Calculated properties

Within PET-OMat-S (machine-learned potential), CsGeBrCl2 in P4/mmm is found to have an elastic stiffness c44 of 8.50 GPa, a Poisson's ratio (Hill) of 0.281, a v_L (polycrystal) of 3.382 km s⁻¹, a polycrystalline shear wave velocity of 1.866 km s⁻¹ and a Θ_D (elastic) of 194.5 K.
Mo2WNbS8 in Pmm2 (-3% (010) biaxial strain, out-of-plane dimension fixed) was studied in GFN1-xTB (tight binding) (remark: doubtful: it relaxed to a cell whose proportions differ from the given one's by over 8%), where its near-Fermi-level density of states (DOS, window half-width ≈ 0.4 eV) equals 0.276 states/eV per atom, its elastic strain energy equals 18.67 meV per atom and its average of the two in-plane principal stresses (tension taken as positive) equals -6.360 GPa.
Ni2AuIn3 in Cmmm (-1% uniaxial strain along [010]) was studied in PBE, where its atomic volume equals 19.3 Å³ per atom.
GaPb2SbO6 in P4/mmm was studied in vdW-DF-cx (remark: doubtful: it includes the strain energy of another functional's geometry), where its E_f equals -1.40 eV per atom.
InCuSSe in Pmm2 was studied in MACE-MPA-0 (machine-learned potential), where its lowest optical phonon frequency at Γ (imaginary shown as negative) equals 54.88 1/cm.
Within SevenNet-l3i5 (machine-learned potential), Ag4OI2 in I4/mmm is found to have an elastic stiffness c44 of 5.20 GPa.
titanium(IV) oxide in P3121 was studied in PBEsol, where its lattice parameter a equals 5.714 angstrom, its unit-cell edge length c equals 6.278 angstrom, its theoretical density equals 2.241 g/cc, its mean nearest-neighbour distance equals 1.810 angstrom and its shortest Ti–X distance (X any atom) equals 1.810 angstrom. In the lab, TiO2 (rutile, P42/mnm) shows a density of 4.25 g/cm³ (from X-ray cell).
InGa5As6 in P3m1 was studied in GFN1-xTB (tight binding), where its bulk modulus equals 58 GPa.
Within PBEsol, ordered W1.5Mo0.5Ru in Amm2 (under 8 GPa) is found to have a maximum distance from Ru to its first-shell neighbors of 2.815 angstrom and a volumetric change of -2.416 %.
ReSTe in R3m was studied in optB88-vdW, where its near-Fermi-level density of states (DOS, window half-width ≈ 0.2 eV) equals 0.875 states/eV per atom and its ⟨v_F⟩ equals 2.676 10⁵ m/s.
hcp Ru in P63/mmc was studied in GFN1-xTB (tight binding), where its atomic volume equals 14.1 Å³ per atom. Experiment gives it a volume of 13.57 Å³/atom (diffraction).
Nb3Zr2C2N3 in Cm (uniaxially strained by +4.5% along [100]) was studied in PBEsol, where its D(E_F) equals 0.387 states/eV per atom, its elastic strain energy equals 25.27 meV per atom and its σ_uniaxial (tensile > 0) equals 15.62 GPa.
spinel mercury thiochromite (uniaxially strained by -1% along [001]) was studied in PET-OMat-S (machine-learned potential), where its atomic volume equals 19.7 Å³ per atom.
AlIn2AsSb2 in Imm2 (under 1.5 GPa) was studied in PBE+D4, where its atomic volume equals 29.8 Å³ per atom.
Within PBE, Pb3Hf2TiO9 in P4/mmm is found to have a calculated E_g^dir of 1.740 eV.
ReMo2TaS8 in Pmm2 ((010) biaxial strain, ε = -0.5%) was studied in rev-vdW-DF2, where its elastic strain energy equals 0.859 meV per atom and its average of the two in-plane principal stresses (tension taken as positive) equals -1.377 GPa.
BiKTe2 in R-3m was studied in GW (G0W0 from PBE), where its calculated band gap equals 1.64 eV.
Within PBE+D4, BiSe3 in R3m is found to have an E_f of 0.06 eV per atom.
Within PBEsol, Al3Ga3P2As4 in P3m1 (applied [1-100]–[0001] shear of +1.12%) is found to have a harmonic mean of the directional hole effective masses of 0.194 m₀, an elastic strain energy of 0.295 meV per atom and a stress in shear of 0.383 GPa.
Within PBE, a nanosheet of vanadium(IV) telluride is found to have a net spin moment of 0.33 Bohr magnetons per atom.
Within r2SCAN, a sheet of MoSeTe is found to have an electron effective mass m* of 0.56 m₀.
ordered Mg0.2Zn0.8S in R3m was studied in PBEsol, where its atomic volume equals 19.9 Å³ per atom.
Within LDA, ordered CdSe0.4Te0.6 in R-3m is found to have a near-Fermi-level density of states (DOS, window half-width ≈ 0.2 eV) of 0.336 states/eV per atom.
ordered Ta0.5Nb0.5P in Imm2 ((001) biaxial strain, ε = +1%) was studied in PET-OMAD-S (machine-learned potential), where its atomic volume equals 15.7 Å³ per atom.
Ag3Au5 in I4/mmm (+1% biaxial strain in the (110) plane) was studied in SevenNet-l3i5 (machine-learned potential), where its elastic strain energy equals 0.710 meV per atom and its average of the two in-plane principal stresses (tension taken as positive) equals 0.593 GPa.
Within MACE-MPA-0 (machine-learned potential), W6AlSiC4 in P-6m2 (+1% uniaxial strain along [1-100]) is found to have an atomic volume of 12.0 Å³ per atom.
Within PW91, alpha-caesium chloride in Pm-3m is found to have an atomic volume of 36.6 Å³ per atom. In experiments on it, the volume is 35.04 Å³/atom (diffraction).
ordered Sb0.5As2.5Ga2 in I-4 was studied in PBEsol (remark: without LO-TO splitting), where its highest phonon wavenumber at q = 0 (without LO–TO splitting) equals 248 1/cm.
SnTiMg4O8 in F-43m (applied [110]–[001] shear of +4.5%) was studied in CHGNet 0.3.0 (machine-learned potential), where its elastic strain energy equals 3.893 meV per atom and its stress in shear equals 2.602 GPa.
V2NbHfO8 in C2/m was studied in PET-OMat-S (machine-learned potential) (remark: without LO-TO splitting), where its highest phonon wavenumber at q = 0 (without LO–TO splitting) equals 716 1/cm.
Within r2SCAN, PdPtFe2 in Cmmm is found to have a near-Fermi-level density of states (DOS, window half-width ≈ 0.2 eV) of 0.578 states/eV per atom, a ⟨v_F⟩ of 4.802 10⁵ m/s, a spin polarization near the Fermi level of -52.97 % and a max. atomic spin moment m_s of 3.172 μ_B.
α-Ti3C2Si was studied in PBEsol, where its E_f equals -0.93 eV per atom.